DFT results

monoclinic KO3Cl (P21/m), (010) surface, 16.8 Å film by PBE+D3 => specific surface energy 0.33 J/m^2
MgCd3HgTe5 (Imm2), neutral Te vacancy (site 3 of 5), 30-atom cell, from the pure elements by r²SCAN+D3(BJ)-ATM (remark: doubtful: it includes the strain energy of another functional's geometry) => formation energy E<sub>f</sub> 3.45 eV
ZrTiNTe<sub>2</sub> (No. 160), 2D form, 3 layers by PBE+D3(BJ) => mean nearest-neighbor separation 2.476 angstrom, out-of-plane distance between the outermost atoms 26.10 angstrom, mean interlayer spacing ⟨d⟩ 9.853 angstrom
Mo<sub>3</sub>NbAs<sub>4</sub> (No. 6), point defect V<sub>Mo</sub><sup>×</sup> (site 3 of 3), under -1% of biaxial strain in the (001) plane (on the ordered crystal's own axes), 32-atom cell, from the pure elements by PW91 (remark: doubtful: it includes the strain energy of another functional's geometry) => formation energy E<sub>f</sub> 0.59 eV
(010)-oriented PdPtSi<sub>2</sub> surface (No. 26), 6.0 Å film by WC (remark: doubtful: it includes the strain energy of another functional's geometry) => specific surface energy 2.13 J/m^2
Ti<sub>2</sub>SnO<sub>6</sub> (No. 5) by AM05 => E<sub>f</sub> -2.39 eV/atom
Co<sub>2</sub>FeB (No. 62) by DFT-PBEsol => D(E) averaged from about 0.4 eV below to about 0.4 eV above E<sub>F</sub> 0.950 states/eV per atom, near-E<sub>F</sub> spin polarization -49.91 %, maximum site-projected spin moment 2.268 μ_B
ordered NaPt<sub>2</sub>Se<sub>1.5</sub>S<sub>1.5</sub> (No. 8) by DFT-PBE (remark: doubtful) => conduction-band effective mass 0.37 m_0
WMo3 (Immm) by DFT-PBEsol => cell parameter a 3.131 angstrom, cell length b 4.438 angstrom, c lattice constant 8.870 angstrom, crystallographic density D<sub>x</sub> 12.71 g/cm^3, mean nearest-neighbor separation 2.714 angstrom, smallest interatomic separation 2.714 angstrom
YInSc8Ga2N12 (C2/m) by DFT-PBEsol => average volume per atom 11.3 A^3/atom
α-silicon nitride, point defect V<sub>N</sub><sup>×</sup> (site 3 of 4), 28-atom cell by DFT (LDA) => calculated width of the largest electronic gap close to E<sub>F</sub> 1.355 eV, calculated ε(lowest unoccupied) − ε(highest occupied) 0.000 eV [observed: undoped Si3N4 (P31c): optical gap 5.6 eV (powder, diffuse reflectance edge)]
δ-molybdenum mononitride (No. 186), point defect B<sub>i</sub><sup>×</sup>, 32-atom cell by DFT-PBE => D(E) averaged from about 0.4 eV below to about 0.4 eV above E<sub>F</sub> 0.419 states/eV per atom
AlZr<sub>2</sub>C MAX phase (No. 194), point defect S<sub>C</sub>, 1 in 8 by DFT-r2SCAN => substitutional energy -0.82 eV
NiPtCo (No. 156) by PET-OMat-S (machine-learned potential) => VRH shear modulus G 97.24 GPa, VRH Young's modulus 252.4 GPa, C11 376.4 GPa, C12 149.8 GPa, C13 115.7 GPa, C33 360.3 GPa
(001)-oriented Zr<sub>2</sub>MgO<sub>5</sub> surface (No. 63), 15.6 Å film by DFT-PBEsol => CBM depth below vacuum 1.57 eV
ordered Ta<sub>0.5</sub>Nb<sub>0.5</sub>Al<sub>3</sub> (No. 12), point defect Hg<sub>Al</sub> (next to 8 Al, 3 Nb and 1 Ta), 1 in 18 by DFT-PBEsol => cell parameter a 9.439 angstrom, cell length b 3.835 angstrom, c lattice constant 7.661 angstrom, mean dopant-site bond length (CN = 12) 2.853 angstrom, per-atom volume change ΔV/V<sub>0</sub> 1.409 %
(11-20)-oriented ordered CdS<sub>0.5</sub>Se<sub>0.5</sub> surface (No. 156), 8.6 Å film by HSE06+D3(BJ) => calculated E<sub>gap</sub> 2.62 eV
GaZrHf (No. 46) by DFT-PBE (remark: doubtful: it includes the strain energy of another functional's geometry) => ΔE<sub>mix</sub> vs. I4/mcm Zr<sub>2</sub>Ga and I4/mcm Hf<sub>2</sub>Ga 1.136 meV per atom
NiPdGe<sub>2</sub> (No. 11) by AM05 (remark: doubtful: it includes the strain energy of another functional's geometry) => E<sub>f</sub> -0.44 eV/atom
GeSi3O8 (C2/m), neutral O vacancy (site 1 of 3), 36-atom cell by HSE06@PBE => calculated width of the largest electronic gap close to E<sub>F</sub> 5.277 eV, calculated ε(lowest unoccupied) − ε(highest occupied) 5.277 eV
(001)-oriented fcc rhodium surface, 11.5 Å film by DFT-PBE => D(E) averaged from about 0.2 eV below to about 0.2 eV above E<sub>F</sub> 1.523 states/eV per atom
ordered AlP<sub>0.25</sub>Sb<sub>0.75</sub> (No. 8) by PET-MAD-S 1.6 (machine-learned potential) => E<sub>f</sub> -0.33 eV/atom
Ge<sub>2</sub>C<sub>3</sub> (No. 160) by rev-vdW-DF2 => average volume per atom 11.4 A^3/atom
MgCuO₂ (#141) by DFT-PBE => D(E) averaged from about 0.4 eV below to about 0.4 eV above E<sub>F</sub> 0.339 states/eV per atom
MgZnO2 (Pm) by HSE06@PBE => calculated width of the largest electronic gap close to E<sub>F</sub> 3.561 eV, calculated ε(lowest unoccupied) − ε(highest occupied) 3.561 eV [observed: MgZnO2 (alloy, P63mc): band gap 4.5 eV (film)]
WMo (Imma), (010) surface, 8.9 Å film by DFT-r2SCAN => work function 4.75 eV
MoTiTe<sub>4</sub> (No. 12) by rev-vdW-DF2 => E<sub>f</sub> -0.37 eV/atom
(010)-oriented Hf<sub>3</sub>O<sub>8</sub> surface (No. 65), 11.2 Å film by DFT-PBEsol (remark: doubtful: it includes the strain energy of another functional's geometry) => specific surface energy 0.88 J/m^2
ordered PbS<sub>0.5</sub>Se<sub>0.5</sub> (No. 166) by DFT-PBEsol (remark: doubtful: it includes the strain energy of another functional's geometry) => E<sub>f</sub> -0.55 eV/atom
ordered GeS<sub>0.5</sub>Se<sub>0.5</sub> (No. 11), 2D form, 2 layers by rev-vdW-DF2 => calculated minimum direct energy gap 1.321 eV [observed: bulk GeS0.5Se0.5 (alloy, Pnma): smallest direct gap 1.38 eV (polarised absorption and photoreflectance)]
WRuO4 (P-421m), neutral O vacancy (next to 2 Ru and 1 W), 24-atom cell, from the pure elements by DFT-r2SCAN (remark: doubtful: the cell isn't fully relaxed) => formation energy E<sub>f</sub> 4.28 eV
(100)-oriented tin dioxide surface (No. 87), 16.0 Å film by DFT-PBEsol => mean nearest-neighbor separation 2.043 angstrom, distance between the top and bottom atomic planes of the slab 15.56 angstrom, smallest interatomic separation 1.992 angstrom